First-principles data

When the reaction MoOCl4* + B* → MoOCl3* + BCl* on Mo(110) precovered with 23.2 B per nm² (1.12 nm² cell) is calculated with harmonic transition-state theory on RPBE//rev-vdW-DF2 (remark: the barrier may be too high, as the path starts above the reactants' lowest state; DFT didn't follow the whole path), the 300 °C reverse rate constant per site at unit coverages, log10(k/s⁻¹) is -11.9.

We ran r²SCAN+rVV10 on a wurtzite AlN(0001) film sandwiched between O-terminated RuO2(101) electrodes under short-circuit conditions (8 cation planes thick, rutile RuO2 strained to fit the film, single domain, planes counted from the interface that the polarization points away from) (remark: not checked against measurements; an electrode reconstructed; an interface reacted) and found that its layer-resolved out-of-plane cation–anion polar shift (cation layer 7) is 0.57 Å and its layer-resolved out-of-plane cation–anion polar shift (cation layer 8) is 0.57 Å.

We ran CCSD(T) with measured sublimation enthalpies and rev-vdW-DF2's formation energy of the solid on the reaction PtCl2(CO)2(gas) + 3 SiH2Cl2(gas) ⟶ PtSi(solid) + 2 SiCl4(gas) + 2 CO(gas) + 3 H2(gas) and found that its enthalpy change of the reaction at 298 K is -2.96 eV.

Experiment gives Lu2Pd2Pb (P4/mbm) a = 7.693, c = 3.56 Å (diffraction). We ran r2SCAN meta-GGA on Lu2Pd2Pb in P4/mbm and found that its a is 7.754 Å and its unit-cell parameter c is 3.539 Å.

When RuAl in Pm-3m (in tension along [111], other stresses relaxed) is calculated with r2SCAN meta-GGA (remark: run without spin, though a magnetic state lies lower at the highest stress; past the first instability in r2SCAN), the lateral strain ε_lat normal to the plane containing the load axis and [1-10] at 30% longitudinal tensile strain is -7.2 %.

We ran scalar-relativistic r²SCAN on the K–Fe pair (neutral atoms, isolated) (lowest electronic state found, classical scattering by the repulsive part of the potential, by centre-of-mass energy) (remark: not checked against measurements) and found that its momentum-transfer cross section at 100 eV is 3.06 Å², its momentum-transfer cross section at 300 eV is 1.81 Å², its momentum-transfer cross section at 1000 eV is 0.965 Å² and its momentum-transfer cross section at 3000 eV is 0.461 Å².

We ran PBEsol ΔSCF on r²SCAN+rVV10 geometries on a C atom (bonded to 2 H, N and C; one of 6 alike) of gaseous (tert-butylimido)tris(diethylamido)niobium (Nb(NtBu)(NEt2)3) (isolated molecule) (remark: its lab check passed, but lacked some of these elements) and found that its C 1s XPS binding energy on the vacuum scale with single-line experimental calibration is 290.76 eV and its C 1s chemical shift referenced to the carbon atom bonded to 4 H in the free CH4 molecule is -0.08 eV.

We ran rev-vdW-DF2 on HCOO adlayer on the Ir(111) surface (1.03 nm² cell) (remark: a forced packing, past saturation) and found that its Φ(θ = 10.7 nm⁻²) is 7.02 eV, its Bader net charge per adsorbed species (mean) at 10.7/nm² is -0.43 e, its Φ(θ = 11.6 nm⁻²) is 7.21 eV and its Bader net charge per adsorbed species (mean) at 11.6/nm² is -0.41 e.

When CH3NH* dissociation to CH3* + NH* on Si-terminated TiSi2 (C54) (111) is calculated with harmonic transition-state theory on optB88-vdW//rev-vdW-DF2 (remark: the same calculation in rev-vdW-DF2 missed its lab check on barriers; a lower minimum than the products' lies just after the saddle), the 300 °C reverse rate constant per site at unit coverages, log10(k/s⁻¹) is -4.7.

When a Ga atom (bonded to 4 O at 1.81 to 1.88 Å) (the lower in coupling of 2 such) in low-density amorphous InGaZnO4 (4.75 g/cm³) (defect-free, quenched sample 1) is calculated with r²SCAN with semicore states (remark: such values missed their lab check; a learned potential made the glass), the ⁷¹Ga NMR quadrupolar coupling parameter C_Q is -19.1 MHz.

We ran ωB97M(2) with measured sublimation enthalpies and rev-vdW-DF2's formation energy of the solid on the reaction Cu(acac)2(g) + 7/2 [AlH(CH3)2]2(g) → CuAl(s) + Al(acac)(CH3)2(g) + AlH2(acac)(g) + 4 Al(CH3)3(g) + 5/2 H2(g) (acac: acetylacetonate) (remark: the same calculation in ωB97M-V missed its lab check) and found that its enthalpy change of the reaction at 298 K is -2.57 eV.

When a vacant Al site on the Al/Ni-terminated (211) facet of NiAl (structure type CsCl) (ideal cut) is calculated with r²SCAN + transition-state theory with r²SCAN vibrations (remark: this method missed its lab check on pure metals' adatoms; a lower path may exist), the log10 D_defect (cm²/s) at 300 °C, ⊥ [01-1] is -17.1, the log10(δD_s / cm³ s⁻¹) at 100 °C across [01-1], stoichiometric crystal is -43.2, the log10(δD_s / cm³ s⁻¹) at 300 °C across [01-1], stoichiometric crystal is -31.3 and the log10(δD_s / cm³ s⁻¹) at 400 °C across [01-1], stoichiometric crystal is -28.0.

We ran LC-ωPBE-D3(BJ)/SMD//B3LYP-D4 on the aqueous cleavage of the Hf-O bond of Hf(OH)3-OTi(OH)3 (a cluster model of doped or mixed HfO2) by water (3 further explicit waters, in pure water, hydrolysis) (remark: this method missed its lab check; the metal has fewer neighbors than in many solids, so may react far more easily than its film; the metal may hold too few waters; ωB97M-V's barriers on metals are below measured ones; forms with a further bridge, which can be much lower, were left out) and found that its largest free energy barrier at 25 °C measured from the reactants or any preceding minimum is 74.5 kJ mol⁻¹ and its decadic logarithm of the Eyring–Polanyi rate per bond in s⁻¹ at 25 °C in neat water is -0.3.

When Mo(CO)6 adsorbed on a full inhibitor layer of methanethiol (bound by MeSH + OH* → CH3S* + H2O; 4.5 per nm²), less one molecule per cell, on amorphous Al2O3 with 7.2 OH per nm² (1.11 nm² cell) is calculated with r²SCAN+rVV10 (remark: one patch of a glass that a learned potential made; the slab has a lower form), the d_min(O_molecule–H_surface) is 2.09 Å, the vertical distance of the precursor's Mo above the undisturbed layer's highest heavy atom is 0.6 Å and the total Bader charge of the adsorbed molecule is -0.07 e.

We ran r2SCAN meta-GGA on Ta guest atoms at the symmetric (10-13)[1-210] tilt boundary of hcp Ru (substituting for Ru, 4.5 solute atoms per nm²) and found that its minimum Ta-Ta distance is 2.70 Å, its shortest tantalum-ruthenium distance is 2.75 Å, its net Bader charge of the Ta solute atom is 1.14 e and its Δδn (normal expansion, relative to clean GB) is 0.10 Å.

When the gas-phase reaction ZrF → Zr + F is calculated with ωB97M(2)//PBE0-D3(BJ) (remark: not checked against measurements; a ground state's spin is unsure; spin-orbit coupling is treated only roughly), the bond dissociation enthalpy at 298 K is 616.4 kJ mol⁻¹.

We ran r²SCAN+rVV10 on the reaction O-[C3H9Si]* + HfCp(NMe2)3 → O-Hf(C5H5)(NMe2)2* + [C3H9Si]NMe2 (HfCp(NMe2)3 = (cyclopentadienyl)tris(dimethylamido)hafnium) at a full inhibitor layer of (dimethylamino)trimethylsilane (bound by SiMe3(NMe2) + H* → SiC3H9* + C2H7N; 2.8 per nm²) on a-SiO2 slab with 4.1 surface OH per nm² (1.45 nm² cell) (remark: not checked against measurements; an unconfirmed saddle; one patch of a glass that a learned potential made; the slab has a lower form) and found that its TS energy relative to separated reactants is 2.00 eV and its Ea from the adsorbed state is 2.64 eV.

When the reaction Zn(iPr-amd)* → Zn* + iPr-amd* on Cu(111) (iPr-amd: N,N'-diisopropylacetamidinate) is calculated with RPBE//rev-vdW-DF2 (remark: this method puts whole depositions too far uphill), the reaction energy relative to isolated adsorbed species, without coadsorbate interactions is 1.13 eV.

When an O atom (bonded to 3 In and 1 Zn; 3.40 Å from the defect) at an O vacancy (charge +2; the missing O was bonded to 3 In; nearest metals In at 2.3 Å, In at 2.6 Å, In at 2.6 Å, Zn at 2.9 Å and In at 2.9 Å) in amorphous 5:1:3 indium-gallium-zinc oxide is calculated with LAK on r²SCAN geometries (remark: such values missed their lab check; a learned potential made the glass), the ¹⁷O quadrupole coupling constant (C_Q) is -2.32 MHz.

We ran B2GP-PLYP-D3(BJ)//ωB97X-D3(BJ) on H atom elimination from CH2F2 upon gas-phase electron capture to leave the CHF2⁻ anion (remark: not checked against measurements) and found that its thermodynamic threshold (T = 0 K) is 3.61 eV.

When the gas-phase dissociative ionization e⁻ + Y(MeCp)2 → Y(MeCp)⁺ + MeCp + 2 e⁻ is calculated with ωB97M-V//ωB97X-D3(BJ) (remark: not checked against measurements), the thermodynamic threshold (T = 0 K) is 9.51 eV.

We ran r²SCAN+rVV10//rev-vdW-DF2 on the reaction AlH(CH3)2* + TiBr4* → AlH(CH3)2Br* + TiBr3* on Al-terminated Al3Ti(110) (remark: the same calculation in rev-vdW-DF2 missed its lab check; may include the slab's own magnetism; the program warned about an electronic state) and found that its activation energy relative to the separately adsorbed reactants is 0.33 eV.

When gaseous WO2S (name: dioxosulfidotungsten) is calculated with ωB97X-D3(BJ), the zero-point energy is 0.212 eV.

We ran PBEsol at r²SCAN's lattice on Be on Ga's site next to interstitial H in wurtzite GaN in P63mc (charge 0, C3v symmetry, local vibrational mode: the 2nd highest of 5, shared by the defect's H and Be, 2-fold degenerate) and found that its harmonic vibrational frequency is 812 cm-1.

We ran r2SCAN meta-GGA on Ir on Si's site in zinc-blende GeSi in F-43m (remark: the spin is unsure) and found that its no. of unpaired electrons for defect charge +1 is 0.0, its no. of unpaired electrons for defect charge 0 is 1, its no. of unpaired electrons for defect charge -1 is 0.0 and its on-site magnetic moment of Ir in the 0 charge state, integrated over the PAW sphere is 0.29 Bohr magnetons.

When Rh6Sn4B in P6_3/mmc (r2SCAN structure) is calculated with HSE06 hybrid DFT, the average carrier speed at the Fermi level is 5.62 ×10⁵ m/s.

When the gas-phase reaction SiF3(NMe2) → SiF3 + NMe2 is calculated with a collision-limit estimate on ωB97M(2)//PBE0-D3(BJ) (remark: not checked against measurements), the log10 of the upper limit to the high-pressure-limit rate constant (s⁻¹) at 200 °C is -29.7, the log10 of the upper limit to the high-pressure-limit rate constant (s⁻¹) at 300 °C is -21.2 and the log10 of the upper limit to the high-pressure-limit rate constant (s⁻¹) at 400 °C is -15.2.

We ran r2SCAN meta-GGA on an O atom (neighbours In at 2.09 Å (which has 4 O), In at 2.10 Å (5 O), In at 2.27 Å (6 O), In at 2.52 Å (6 O); 2.82 Å from the defect) at an O vacancy (charge +1; the missing O was bonded to 4 In; nearest metals In at 2.0 Å, In at 2.3 Å, In at 2.6 Å, In at 3.4 Å and In at 3.9 Å) in amorphous In-Ga oxide (In:Ga = 3:1) (remark: a learned potential made the glass; it may ionize in a larger cell; this form is never the stable one in HSE06) and found that its site-projected s spin magnetisation (PAW sphere) is 0.006 electrons and its spin-up minus spin-down p occupancy of the atom's PAW sphere is 0.041 electrons.

When (dimethylamino)trimethylsilane adsorbed on HfO2 (amorphous, bare surface) (1.19 nm² cell) is calculated with transition-state theory on optB88-vdW//r²SCAN+rVV10 (remark: not checked against measurements; one patch of a glass that a learned potential made), the Ea(molecular desorption, 250 °C) in the Arrhenius rate law is 1.62 eV, the base-10 logarithm of the rate constant for desorption of the intact molecule in s⁻¹ at 150 °C is -0.3, the base-10 logarithm of the rate constant for desorption of the intact molecule in s⁻¹ at 250 °C is 3.4, the base-10 logarithm of the rate constant for desorption of the intact molecule in s⁻¹ at 350 °C is 5.9 and the base-10 logarithm of the rate constant for desorption of the intact molecule in s⁻¹ at 450 °C is 7.7.

When sulfur at the arsenic position in CuAu-I ordered InGaAs2 (In and Ga in alternate (001) planes (the real alloy is mostly random), charge +1, atom: Ga with 3 As at 2.46 Å and 1 S at 2.52 Å, 2.5 Å from the defect) is calculated with r²SCAN ΔSCF (remark: such values missed their lab check, which had only other elements; one k-point can split like atoms by about 0.3 eV), the EB(Ga 2p) − EB(Ga 2p, perfect crystal) is 0.56 eV, the initial-state term of ΔEB(Ga 2p) (defective minus perfect crystal) is 0.50 eV and the final-state contribution to the Ga 2p core-level shift relative to the perfect crystal is 0.06 eV.

We ran LAK ΔSCF on r²SCAN geometries on an Al atom (bonded to 5 O at 1.77 to 1.97 Å; 5.0 Å into the amorphous Al2O3 from the electrode's outer plane) in a stack of amorphous Al2O3 sandwiched between Mo(110) electrodes with 6.2 additional O atoms/nm² (remark: atoms' shifts narrowly missed their lab check; one small model of the interface; the stack has a lower, rebuilt form; the oxide's binding energies are probably too high) and found that its BE(Al 2p) from the Fermi level after calibration against a single measured line is 75.85 eV.

When O atom adsorbed on the Si/Ti-terminated (0001) surface of Ti5Si3 is calculated with optB88-vdW//rev-vdW-DF2 (remark: the same calculation in rev-vdW-DF2 missed its lab check; the program warned about an electronic state; an adsorbed atom has sunk below the surface), the formation energy with H2O(g) and H2(g) as reference states is -3.63 eV.